Computed values

formula  symmetry  case  theory  volume per atom [Å^3/atom]  observed
triclinic TaSnGaS5  P-1  -  r2SCAN+rVV10  22.5  -
orthorhombic NbTi2O5  Pmn2_1  spin polarisation off  r2SCAN+U  10.9  -
monoclinic WSrBS5  C2/m  -  r2SCAN meta-GGA  22.0  -
tetragonal Mo2Ta3C3  I4/mmm  spin polarisation off  r2SCAN meta-GGA  12.4  -
tetragonal Pd3Mn2Li  P4/mmm  -  r2SCAN meta-GGA  14.2  -
trigonal BiNi2Mg  P-3  -  r2SCAN+rVV10  17.6  -
trigonal Ni2CoTiSb4  P-3m1  -  r2SCAN+rVV10  17.9  -
hexagonal Al12ScNi7Be2NaO36  P-6  -  r2SCAN meta-GGA  9.3  -
tetragonal Fe4Nb4TaAs4  I4/m  -  r2SCAN meta-GGA  14.9  -
tetragonal ordered CoGa0.5Al0.5  P4/mmm  -  r2SCAN meta-GGA  11.5  -
tetragonal TaLaNaRbO5  P4/nmm  -  r2SCANh  15.7  -
triclinic VZrTbO6  P-1  spin polarisation off  r2SCAN meta-GGA  11.8  -
trigonal MoLa2O6  P-3  -  r2SCAN meta-GGA  12.6  MoLa2O6 (I-42m): volume = 14.85 Å³/atom (diffraction)
ZrTiWS7  Pm  -  r2SCAN+rVV10  20.2  -
InAlNbTe5  P-1  -  r2SCAN+rVV10  32.5  -
CaPt3O6  Cmmm  -  r2SCAN meta-GGA  11.9  -
trigonal GaFeN2  P3m1  -  r2SCAN meta-GGA  11.4  -
trigonal WCu3Se5  P-3  -  r2SCAN+rVV10  20.6  -
monoclinic V2ZnCuO6  C2  -  r2SCAN+U  12.1  -
LiFe3Ni3P4  P-6m2  -  r2SCAN meta-GGA  11.8  -
monoclinic Gd2Sr2O5  C2/m  -  r2SCAN meta-GGA  17.3  -
tetragonal RhMn2Ti  P4/nmm  -  r2SCAN meta-GGA  14.7  -
cubic In2Ir6B  Fm-3m  -  r2SCAN meta-GGA  14.6  -
triclinic CaSnC2O6  P-1  -  r2SCAN meta-GGA  13.1  -